According to DFT (r2SCAN), ordered Cd0.2Hg0.8S (I-4, No. 82) has a Hill shear modulus of 15.11 GPa, a Young's modulus (Voigt–Reuss–Hill average) of 41.76 GPa, an elastic tensor component C11 of 75.02 GPa, an elastic tensor component C12 of 48.14 GPa, an elastic tensor component C13 of 53.60 GPa and an elastic tensor component C33 of 69.49 GPa. According to PET-OMAD-S (machine-learned potential), AsBiCuK4Li (Cm, No. 8) has a Hill shear modulus of 9.56 GPa, a Young's modulus (Voigt–Reuss–Hill average) of 23.99 GPa, an isotropic Poisson ratio (VRH) of 0.254, a v_L (polycrystal) of 2.927 km s⁻¹, a polycrystalline transverse sound velocity of 1.680 km s⁻¹ and a Debye temperature from elastic constants of 176.3 K. According to DFT (r2SCAN), I6In2NaY (R3, No. 146) has a Hill shear modulus of 4.18 GPa, a Young's modulus (Voigt–Reuss–Hill average) of 11.36 GPa, an elastic tensor component C11 of 20.74 GPa, an elastic tensor component C12 of 14.63 GPa and an elastic tensor component C13 of 9.94 GPa. According to PET-OMat-S (machine-learned potential), C3MoSiZr (P3m1, No. 156) has a Hill shear modulus of 49.45 GPa, a Young's modulus (Voigt–Reuss–Hill average) of 135.2 GPa, an elastic tensor component C11 of 263.8 GPa, an elastic tensor component C12 of 155.9 GPa, an elastic tensor component C13 of 119.5 GPa and an elastic tensor component C33 of 220.4 GPa. According to hybrid DFT (HSE06), MnSe4TeZn4 (I-4, No. 82) (fixed Cd4MnSe4Te cell) has a Hill shear modulus of 20.79 GPa, a Young's modulus (Voigt–Reuss–Hill average) of 48.49 GPa, an elastic tensor component C11 of 49.16 GPa, an elastic tensor component C12 of 10.44 GPa, an elastic tensor component C13 of 13.19 GPa and an elastic tensor component C33 of 46.12 GPa. At the MACE-MPA-0 (machine-learned potential) level, Ge3MnS2Te2 (R-3m, No. 166) shows a Hill shear modulus of 22.88 GPa, a Young's modulus (Voigt–Reuss–Hill average) of 60.56 GPa, an elastic tensor component C11 of 85.98 GPa, an elastic tensor component C12 of 42.62 GPa, an elastic tensor component C13 of 44.38 GPa and an elastic tensor component C33 of 79.84 GPa. According to SevenNet-0 (machine-learned potential), SrRhCl6 (R-3m) has a Hill shear modulus of 5.50 GPa, a Young's modulus (Voigt–Reuss–Hill average) of 14.55 GPa, an elastic tensor component C11 of 13.95 GPa, an elastic tensor component C12 of 6.81 GPa, an elastic tensor component C13 of 15.00 GPa and an elastic tensor component C33 of 57.41 GPa. At the PET-MAD-S 1.6 (machine-learned potential) level, CuKS (Cmcm, No. 63) shows a Hill shear modulus of 29.25 GPa, a Young's modulus (Voigt–Reuss–Hill average) of 71.82 GPa, an isotropic Poisson ratio (VRH) of 0.228, a v_L (polycrystal) of 4.896 km s⁻¹, a polycrystalline transverse sound velocity of 2.907 km s⁻¹ and a Debye temperature from elastic constants of 344.4 K. According to PET-OMat-S (machine-learned potential), AgIr6Rh (P4/mmm, No. 123) has a Hill shear modulus of 136.2 GPa, a Young's modulus (Voigt–Reuss–Hill average) of 352.6 GPa, an elastic tensor component C11 of 435.6 GPa, an elastic tensor component C12 of 215.9 GPa, an elastic tensor component C13 of 212.0 GPa and an elastic tensor component C33 of 425.8 GPa. At the MACE-MPA-0 (machine-learned potential) level, MgMo5S8 (F-43m) (on the lattice of MgMo5Se8) shows a Hill shear modulus of 14.66 GPa, a Young's modulus (Voigt–Reuss–Hill average) of 38.09 GPa, an elastic tensor component C11 of 49.13 GPa, an elastic tensor component C12 of 22.79 GPa, an elastic tensor component C44 of 15.75 GPa and an isotropic Poisson ratio (VRH) of 0.299. According to DFT-PBEsol, CuPdSc2 (Fm-3m, No. 225) (remark: doubtful: differences from other cells or methods may come from unequal k-meshes, smearings or other settings) has a Hill shear modulus of 41.26 GPa, a Young's modulus (Voigt–Reuss–Hill average) of 110.2 GPa, an elastic tensor component C11 of 155.0 GPa, an elastic tensor component C12 of 89.32 GPa and an elastic tensor component C44 of 48.05 GPa. In experiments on O3Re (Pm-3m), the shear modulus is 125.76 GPa (cubic, 293 K, Hill average from single-crystal elastic constants, resonance), the Poisson's ratio is 0.212 (cubic, 300 K, Hill average from single-crystal elastic constants, ultrasonic pulse) and the Debye temperature is 327 K (cubic O3Re type, calorimetric, specific heat). According to PET-MAD-S 1.6 (machine-learned potential), cubic O3Re (Pm-3m, No. 221) has a Hill shear modulus of 130.5 GPa, a Young's modulus (Voigt–Reuss–Hill average) of 334.3 GPa, an isotropic Poisson ratio (VRH) of 0.281, a v_L (polycrystal) of 7.611 km s⁻¹, a polycrystalline transverse sound velocity of 4.200 km s⁻¹ and a Debye temperature from elastic constants of 590.4 K. According to PET-OMat-S (machine-learned potential), CuIr4Pt3 (Fmm2, No. 42) has a Hill shear modulus of 85.78 GPa, a Young's modulus (Voigt–Reuss–Hill average) of 232.9 GPa, an isotropic Poisson ratio (VRH) of 0.357, a v_L (polycrystal) of 4.392 km s⁻¹, a polycrystalline transverse sound velocity of 2.069 km s⁻¹ and a Debye temperature from elastic constants of 283.1 K. At the PET-OMat-S (machine-learned potential) level, TiNi5 (C2/m) shows a Hill shear modulus of 75.89 GPa, a Young's modulus (Voigt–Reuss–Hill average) of 201.1 GPa, an energy per atom referenced to the Cmmm structure of 16.19 meV/atom, an isotropic Poisson ratio (VRH) of 0.325, a v_L (polycrystal) of 5.941 km s⁻¹ and a polycrystalline transverse sound velocity of 3.027 km s⁻¹. According to MACE-MPA-0 (machine-learned potential), Ag2Au7 (P-31m, No. 162) has a Hill shear modulus of 22.46 GPa, a Young's modulus (Voigt–Reuss–Hill average) of 63.43 GPa, an elastic tensor component C11 of 156.9 GPa, an elastic tensor component C12 of 106.2 GPa, an elastic tensor component C13 of 97.97 GPa and an elastic tensor component C33 of 162.8 GPa. At the DFT-PBEsol level, O6PbSr2Zr (C2/m, No. 12) shows a Hill shear modulus of 65.82 GPa, a Young's modulus (Voigt–Reuss–Hill average) of 170.9 GPa, an isotropic Poisson ratio (VRH) of 0.298, a v_L (polycrystal) of 5.855 km s⁻¹ and a polycrystalline transverse sound velocity of 3.139 km s⁻¹. According to PET-OMat-S (machine-learned potential), Ta2Ir5Mn (Amm2) has a Hill shear modulus of 153.0 GPa, a Young's modulus (Voigt–Reuss–Hill average) of 378.9 GPa, an isotropic Poisson ratio (VRH) of 0.238, a v_L (polycrystal) of 4.816 km s⁻¹, a polycrystalline transverse sound velocity of 2.824 km s⁻¹ and a Debye temperature from elastic constants of 378.7 K. At the PET-OMat-S (machine-learned potential) level, LaMn2NSi2 (Cmmm, No. 65) shows a Hill shear modulus of 105.1 GPa, a Young's modulus (Voigt–Reuss–Hill average) of 247.8 GPa, an ω_max(Γ) of the simulation cell of 592.8 1/cm, an isotropic Poisson ratio (VRH) of 0.179, a v_L (polycrystal) of 6.513 km s⁻¹ and a polycrystalline transverse sound velocity of 4.071 km s⁻¹. At the EAM (force field) level, Al5Co2Ta (I4/mmm, No. 139) (under an applied pressure of 6 GPa) (remark: doubtful: it relaxed to a cell whose proportions differ from the given one's by over 8%) shows a Hill shear modulus of 38.94 GPa, a Young's modulus (Voigt–Reuss–Hill average) of 107.5 GPa, an elastic tensor component C11 of 175.0 GPa, an elastic tensor component C12 of 143.9 GPa, an elastic tensor component C13 of 137.0 GPa and an elastic tensor component C33 of 164.9 GPa. According to MACE-MPA-0 (machine-learned potential), MoO8V2 (P1, No. 1) (P1 site ordering) has a Hill shear modulus of 32.81 GPa, a Young's modulus (Voigt–Reuss–Hill average) of 85.11 GPa, an ω_max(Γ) of the simulation cell of 1021 1/cm, an isotropic Poisson ratio (VRH) of 0.297, a v_L (polycrystal) of 5.664 km s⁻¹ and a polycrystalline transverse sound velocity of 3.043 km s⁻¹. At the MACE-MPA-0 (machine-learned potential) level, Bi2CaGa2 (P63/mmc, No. 194) shows a Hill shear modulus of 16.90 GPa, a Young's modulus (Voigt–Reuss–Hill average) of 43.91 GPa, an elastic tensor component C11 of 62.22 GPa, an elastic tensor component C12 of 27.02 GPa, an elastic tensor component C13 of 25.61 GPa and an elastic tensor component C33 of 49.70 GPa. According to MEAM (force field), Co4FeMn2Ni5 (Pmm2, No. 25) has a Hill shear modulus of 77.68 GPa, a Young's modulus (Voigt–Reuss–Hill average) of 204.8 GPa, an isotropic Poisson ratio (VRH) of 0.319, a v_L (polycrystal) of 5.844 km s⁻¹, a polycrystalline transverse sound velocity of 3.016 km s⁻¹ and a Debye temperature from elastic constants of 448.5 K. According to WC, GeLi2MgTe4 (I-4, No. 82) has a Hill shear modulus of 8.43 GPa, a Young's modulus (Voigt–Reuss–Hill average) of 22.89 GPa, an elastic tensor component C11 of 35.19 GPa, an elastic tensor component C12 of 21.45 GPa and an elastic tensor component C13 of 23.79 GPa. According to PET-OMat-S (machine-learned potential), NbSbTi (I4mm, No. 107) has a Hill shear modulus of 68.83 GPa, a Young's modulus (Voigt–Reuss–Hill average) of 176.0 GPa, an elastic tensor component C11 of 198.1 GPa, an elastic tensor component C12 of 104.5 GPa, an elastic tensor component C13 of 80.21 GPa and an elastic tensor component C33 of 270.8 GPa. At the PET-OMAD-S (machine-learned potential) level, Zr2V2Ge3 (C2/m) shows a Hill shear modulus of 57.15 GPa, a Young's modulus (Voigt–Reuss–Hill average) of 150.5 GPa, an isotropic Poisson ratio (VRH) of 0.317, a v_L (polycrystal) of 5.443 km s⁻¹, a polycrystalline transverse sound velocity of 2.818 km s⁻¹ and a Debye temperature from elastic constants of 368.5 K. At the SevenNet-l3i5 (machine-learned potential) level, ScPdGa (Pnma) shows a Hill shear modulus of 12.43 GPa, a Young's modulus (Voigt–Reuss–Hill average) of 35.85 GPa, an isotropic Poisson ratio (VRH) of 0.442, a v_L (polycrystal) of 4.163 km s⁻¹, a polycrystalline transverse sound velocity of 1.341 km s⁻¹ and a Debye temperature from elastic constants of 174.4 K. According to PET-OMAD-S (machine-learned potential), LaCuCdAs2 (P3m1) has a Hill shear modulus of 12.61 GPa, a Young's modulus (Voigt–Reuss–Hill average) of 35.16 GPa, an elastic tensor component C11 of 116.8 GPa, an elastic tensor component C12 of 42.13 GPa, an elastic tensor component C13 of 37.41 GPa and an elastic tensor component C33 of 60.52 GPa. At the MACE-MPA-0 (machine-learned potential) level, Br5IrTl2 (P4/mmm, No. 123) shows a Hill shear modulus of 4.94 GPa, a Young's modulus (Voigt–Reuss–Hill average) of 13.04 GPa, an elastic tensor component C11 of 23.74 GPa, an elastic tensor component C12 of 0.41 GPa, an elastic tensor component C13 of 5.18 GPa and an elastic tensor component C33 of 48.29 GPa. At the MACE-MPA-0 (machine-learned potential) level, Co6Rh (C2/m) shows a Hill shear modulus of 102.5 GPa, a Young's modulus (Voigt–Reuss–Hill average) of 263.5 GPa, an isotropic Poisson ratio (VRH) of 0.286, a v_L (polycrystal) of 6.037 km s⁻¹, a polycrystalline transverse sound velocity of 3.306 km s⁻¹ and a Debye temperature from elastic constants of 485.5 K. According to DFT (r2SCAN), F6InTl (R-3, No. 148) (fixed BiTlF6 cell) has a Hill shear modulus of 18.15 GPa, a Young's modulus (Voigt–Reuss–Hill average) of 34.08 GPa, an elastic tensor component C11 of 22.52 GPa, an elastic tensor component C12 of -11.15 GPa and an elastic tensor component C13 of 10.64 GPa. According to MACE-MPA-0 (machine-learned potential), Li2WF6 (P312) (remark: doubtful: it relaxed to a cell whose proportions differ from the given one's by over 8%) has a Hill shear modulus of 10.57 GPa, a Young's modulus (Voigt–Reuss–Hill average) of 28.24 GPa, an elastic tensor component C11 of 67.76 GPa, an elastic tensor component C12 of 27.59 GPa, an elastic tensor component C13 of 14.46 GPa and an elastic tensor component C33 of 32.90 GPa. At the MACE-MPA-0 (machine-learned potential) level, HfFeAl5 (P4/mmm) shows a Hill shear modulus of 89.53 GPa, a Young's modulus (Voigt–Reuss–Hill average) of 221.2 GPa, an elastic tensor component C11 of 232.1 GPa, an elastic tensor component C12 of 69.60 GPa, an elastic tensor component C13 of 96.98 GPa and an elastic tensor component C33 of 271.4 GPa.